Compound	Space group	Case	measured	Method	Remark	Result
SrRu<sub>2</sub>Sn<sub>2</sub>	No. 139	-	-	PBEsol+SOC	-	theoretical band-gap energy 0.00 eV
Ni3Au	P63/mmc	-	-	MACE-MPA-0 (machine-learned potential)	-	stiffness matrix element C44 50.83 GPa; Hill-averaged Poisson ratio 0.346; polycrystalline longitudinal sound velocity 4.425 km/s; transverse sound velocity v<sub>t</sub> of the polycrystalline aggregate 2.146 km/s; Debye temperature from elastic constants 307.6 K
Pt<sub>2</sub>PSb<sub>2</sub>Cl	No. 4	at the lattice parameters of Pd<sub>2</sub>PSb<sub>2</sub>Cl	-	r2SCAN	-	electronic DOS in a window of about ±0.4 eV centered on the Fermi energy 0.209 states/eV per atom
AuSbO<sub>2</sub>	No. 166	(0001)-plane biaxial strain: -3%	-	MACE-MPA-0 (machine-learned potential)	-	atomic volume 17.0 A^3/atom
MgCd3Se4	C2/m	+3% uniaxial strain along [100]	-	PBEsol	-	atomic volume 22.2 A^3/atom
Bi<sub>2</sub>Si<sub>3</sub>S<sub>9</sub>	No. 176	-	-	TASK	-	theoretical E<sub>g</sub> (direct) 2.947 eV
CuZr	No. 8	-4.5% [001] uniaxial strain	-	r2SCAN	-	electronic DOS in a window of about ±0.2 eV centered on the Fermi energy 0.896 states/eV per atom; ΔE vs. the undeformed cell 8.045 meV per atom; uniaxial stress (tension positive) -3.215 GPa
BeCu<sub>2</sub>PbTe<sub>4</sub>	No. 1	-	-	HSE06	doubtful: it includes the strain energy of another functional's geometry	energy relative to the ordered I-4 structure 11.64 meV per atom
Ta<sub>3</sub>TiCr<sub>2</sub>Pt<sub>2</sub>	No. 107	-	-	LDA	doubtful: it includes the strain energy of another functional's geometry	E<sub>form</sub> -0.32 eV atom⁻¹
Co<sub>4</sub>PtPd<sub>2</sub>Ni<sub>3</sub>	No. 99	at a pressure of 20 GPa	-	PBEsol	-	atomic volume 11.0 A^3/atom
C<sub>4</sub>H<sub>12</sub>Br<sub>6</sub>O<sub>4</sub>Ta<sub>2</sub>	No. 2	-4.5% (001) biaxial strain, out-of-plane dimension fixed	-	DD-RSH-CAM	-	theoretical band-gap energy 4.89 eV
GdY<sub>2</sub>Zn<sub>6</sub>Al<sub>6</sub>	No. 69	-	-	r2SCAN	-	atomic volume 18.2 A^3/atom
r-BN	-	at a pressure of 6 GPa	BN (hexagonal (h-BN), P63/mmc): smallest direct gap 6.45 eV (film, doped, 300 K, photocurrent excitation spectroscopy)	B3LYP	-	theoretical E<sub>g</sub> (direct) 6.542 eV
C<sub>18</sub>H<sub>12</sub>Br<sub>4</sub>	No. 2	at a pressure of 8 GPa	-	DSH	doubtful: the k-mesh, or the interpolation on it, may be too coarse	theoretical band-gap energy 1.97 eV
ScInO<sub>3</sub>	No. 194	-	-	GW (G0W0@PBEsol)	-	theoretical band-gap energy 3.63 eV
ordered Hf<sub>2</sub>CTe<sub>0.5</sub>Se<sub>0.5</sub>	No. 187	-	-	N12	-	electronic DOS in a window of about ±0.2 eV centered on the Fermi energy 0.191 states/eV per atom